SevenNet-0+D3(BJ) (machine-learned potential) gives Al1 B5 N6 (space group Amm2) an average volume per atom of 9.5 Å3/atom. rSCAN predicts that Li2 O7 P2 Pt1 (space group Imma) (remark: doubtful) has a mh* (harmonic average over directions) of 0.721 m_0. MACE-MPA-0 (machine-learned potential) gives IrCo2NiAl4 (space group Pmmm) (-0.75% biaxial strain in the (001) plane) an energy difference ΔE with respect to the unstrained lattice of 1.134 meV per atom and a mean in-plane stress σ∥ (positive = tensile) of -1.963 GPa. PET-MAD-S 1.6 (machine-learned potential) predicts that C2 Si1 Ti1 (space group P3m1) has a stiffness matrix element C44 of 76.51 GPa, a ν_VRH of 0.258, a longitudinal wave velocity of the polycrystalline aggregate of 9.555 km/s, a transverse acoustic velocity vT in polycrystalline form of 5.459 km/s and a Debye temperature ΘD from the average sound velocity of 795.9 K. PET-MAD-S 1.6 (machine-learned potential) gives Zr8Si7Ge (space group C2/m) a formation energy from the elements of -0.59 eV per atom. DFT (PBE) predicts that Al1 As1 Ga2 P2 (space group P3m1) has a formation energy from the elements of -0.46 eV per atom. DFT (PBE) gives hP12-WB2 (space group P63/mmc) (+0.5% biaxial strain in the (10-10) plane) an average volume per atom of 9.3 Å3/atom. As measured, unstrained WB2 (P63/mmc) has a volume of 8.91 Å³/atom (diffraction). DFT (PBEsol) gives γ-brass Ag₅Zn₈ (+3% [111] uniaxial strain, lateral dimensions fixed) (remark: doubtful) a mean density of states in a window of roughly ±0.4 eV centred on EF of 0.199 states/eV per atom and an energy difference ΔE with respect to the unstrained lattice of 5.225 meV per atom. r²SCAN+rVV10 gives S4 Sn1 Zr1 (space group P2/m) (remark: doubtful: the gap is so narrow that the bands may be inverted) a mh* (harmonic average over directions) of 0.643 m_0. PET-OMat-S (machine-learned potential) gives Co1 Ir1 Ni2 Si4 (space group Pm) a B0 of 177 GPa. SevenNet-0 (machine-learned potential) gives Al1 Bi1 O6 Sc2 (space group R3) (remark: without LO-TO splitting) a highest-frequency Γ mode without LO–TO splitting of 625 1/cm. LAK gives Hf1 O3 Sr1 (space group R3m) (remark: doubtful) a mh* (harmonic average over directions) of 1.280 m_0. DFT (PBE) gives Al1 C1 Hf1 Si1 (space group R3m) a calculated Eg of 0.00 eV. r2SCAN meta-GGA predicts that Ge1 Mg2 O4 (space group P3̄m1) (-0.8% [112̄0] uniaxial strain) has a calculated smallest valence-to-conduction band gap at the same k-point of 4.231 eV. In experiments on Ge1 Mg2 O4 (spinel, Fd-3m), the optical gap is 5.1 eV (film, spectroscopic ellipsometry). PBE+D3(BJ) predicts that Cd1 Te1 (ε_biax = -1.2% in the (001) plane) has a lowest optical-branch frequency at the BZ center (negative for an imaginary mode) of 147.6 1/cm. PET-OMAD-S (machine-learned potential) gives Cd3BeSe3Te (space group P3m1) a stiffness matrix element C44 of 15.42 GPa, a ν_VRH of 0.347, a longitudinal wave velocity of the polycrystalline aggregate of 3.699 km/s, a transverse acoustic velocity vT in polycrystalline form of 1.792 km/s and a Debye temperature ΘD from the average sound velocity of 200.9 K.